First-principles data

Compound	Space group	System	Method	Remark	Result	lab value
Ni₅Zn₂Si	I4/mmm	-	r²SCAN	-	mass density 8.52 g/cm³; energy relative to competing phases 39 meV per atom; cohesive energy Ec 4.17 eV atom⁻¹; density of states at the Fermi energy 0.51 per eV per atom	-
BaIn₂P₂(10-10) surface	P6₃/mmc	-	r2SCAN+rVV10	-	surface energy γ 0.75 J m-2	-
Rb₄In₂S₅	P-1	-	HSE	-	calculated band gap 3.15 eV	-
PuTa₂Ru₃	P4/mmm	-	r²SCAN	-	formation energy per atom -0.40 eV atom⁻¹	-
La₃Co₂Al₃	Cmcm	-	r²SCAN	-	bulk modulus K 56 GPa	-
HfSbTe	Immm	-	r²SCAN	-	magnetization M 0.00 μ_B/atom	-
β-Ag₂Te(101) surface	-	-	RPBE	-	workfunction 4.55 eV	-
Ca6SnO8	Fm-3m	-	an estimate of Ce³⁺'s light (r2SCAN+U ΔSCF and a learned potential's force constants, scaled to measurement)	-	estimated Ce³⁺ 5d→4f emission energy 2.43 eV	-
Bi₃InTa₄O₁₆(001) surface	P2	against: CdTe	band alignment in G0W0 (on r2SCAN's bands)	-	quasiparticle ionisation energy (IE) from G_0W_0 8.24 eV; E_vac − E_CBM (G_0W_0) 3.80 eV; conduction-band discontinuity ΔEC with respect to CdTe (one-shot GW) 0.69 eV; G0W0 hole injection barrier from CdTe 1.95 eV; G0W0 limiting barrier height from CdTe 0.69 eV	-
γ-NaFeO₂	-	-	r2SCAN+U	-	atomic volume 13.9 Å3/atom	NaFeO2 (Pna21): volume = 13.60 Å³/atom (diffraction)
Zn₃(AsO₄)₂(001) surface	P2₁/c	-	r2SCAN+rVV10	-	surface energy γ 0.78 J m-2	-
Zr₃N(20-23) surface	P6₃/mmc	-	r²SCAN	-	surface energy γ 1.89 J m-2	-
vulcanite CuTe	Pmmn	-	rev-vdW-DF2	-	atomic volume 22.7 Å3/atom	volume = 22.45 Å³/atom (diffraction)
InGaS3	P61	-	G0W0 with spin-orbit coupling	-	calculated band gap 3.50 eV	band gap = 2.73 eV (imaging spectroscopic ellipsometry)
MgGa₂GeN₄	I-42m	-	HSE	-	calculated band gap 3.45 eV	-
Sn2Te5	C2/m	interstitial Li	a hydrogen-like model (on r2SCAN+rVV10's band mass)	a hydrogen-like estimate	donor depth below Ec 0.00 eV; distance of the deepest charge transition level from the closer band edge 0.00 eV	-